[SevenNet-0+D3(BJ) (machine-learned potential)] cubic CaF2, (001) biaxial strain, ε∥ = +2%, ε⊥ = 0: lowest zone-center optical phonon frequency (negative if imaginary) = 192.5 cm^-1
[optB86b-vdW] ScTaS2 in P-3m1, +3% biaxial strain in the (11-20) plane (remark: doubtful): density of states within about 0.2 eV of the Fermi energy = 0.257 states/eV per atom, mean carrier speed at the Fermi energy = 3.068 10⁵ m/s
[mBJ] NaLiY2Te4 in Cm: orientationally averaged effective hole mass (harmonic average) = 0.385 m0
[DFT-PBE] C54 TiSi2 in Fddd, ε_[010] = +1.2%, uniaxial: theoretical VBM–CBM gap = 0.00 eV; vs observed: unstrained TiSi2 (Fddd): band gap 0 eV (a metal, no gap)
[DFT (r2SCAN)] HfNb3O8 in P-42m: V/N = 10.8 Å³ per atom
[GFN1-xTB (tight binding)] RuO2 in P4_2/mnm, (001) in-plane biaxial strain of +1.2%: energy difference ΔE with respect to the unstrained lattice = 3.489 meV/atom, mean in-plane normal stress in the tension-positive convention = 3.246 GPa
[DFT-PBEsol] Ba3Y2O5F2 in I4/mmm, with the lattice vectors of Ba3In2O5F2: ⟨dNN⟩ = 2.335 angstrom, mean distance between the yttrium site and the 5 closest atoms = 2.125 angstrom
[hybrid DFT (HSE06)] rock-salt BaSe in Fm-3m, (001) in-plane biaxial strain of +2.4%: theoretical Eg^dir = 3.236 eV; vs observed: unstrained BaSe (NaCl structure, Fm-3m): smallest direct gap 3.66 eV (2 K, at X)
[PET-MAD-S 1.6 (machine-learned potential)] K2InAs in P63/mmc (remark: without LO-TO splitting): highest optical phonon frequency at Γ = 134 cm^-1
[DFT-PBEsol] HfTiO4 in Pc, with the lattice vectors of HfZrO4: ⟨dNN⟩ = 1.939 angstrom, mean distance between the titanium site and the 7 closest atoms = 2.151 angstrom
[DFT-PBEsol] MoTi3Ge4 in R3, with the lattice vectors of MoMn3Ge4: ⟨dNN⟩ = 2.470 angstrom, mean distance between the titanium site and the 13 closest atoms = 2.733 angstrom
[PBE+D4] Hg2PCl in P3m1, with the lattice vectors of Cd2PCl: density of states within about 0.2 eV of the Fermi energy = 0.148 states/eV per atom
[DFT-PBEsol] CoBi2FeO6 in C2/m: formation energy = -1.14 eV/atom
[DFT (LDA)] Na3SbAs2Cl2 in Fmm2, P = 3 GPa: density of states within about 0.2 eV of the Fermi energy = 0.348 states/eV per atom
[MS2] BaSrOTe in P4/mmm (remark: doubtful: it includes the strain energy of another functional's geometry): formation energy = -1.75 eV/atom
[rev-vdW-DF2] Ge2SbGaTe5 in P3m1, (0001) in-plane biaxial strain of +0.75%: V/N = 28.6 Å³ per atom
[PET-MAD-S 1.6 (machine-learned potential)] InGa4AsSb4 in R3m: formation energy = -0.24 eV/atom
[PET-MAD-S 1.6 (machine-learned potential)] TiVGeSi3 in C2, ε_[001] = +1.6%, uniaxial: V/N = 13.7 Å³ per atom
[SevenNet-l3i5 (machine-learned potential)] CoAuSi2 in Pmn2_1: formation energy = -0.10 eV/atom
[DFT-PBEsol] Ge3TiO8 in C2/m: mean distance between the titanium site and the 6 closest atoms = 1.946 angstrom
[DFT-PBEsol] Ca2NiWO6 in Fm-3m, with the lattice vectors of Sr2NiWO6: maximum site-projected spin moment = 1.579 μ_B; vs observed: unstrained Ca2NiWO6 (P21/c): ordered moment 1.94 μB (for Ni, 10 K, neutron powder diffraction)
[PET-OMat-S (machine-learned potential)] CoCuSnBi in P3m1: formation energy = 0.08 eV/atom
[DFT (r2SCAN)] In2GaAlS6 in P-6m2: C13 = 49.40 GPa, C33 = 154.6 GPa, C44 = 44.47 GPa, ν (Hill average) = 0.330, polycrystalline longitudinal elastic wave velocity vl = 5.599 km/s, transverse acoustic velocity vT in polycrystalline form = 2.821 km/s
[optB88-vdW] W2SeTe3 in P-6m2, P3m1 order with 15% unlike pairs (remark: doubtful: it includes the strain energy of another functional's geometry): formation energy = -0.06 eV/atom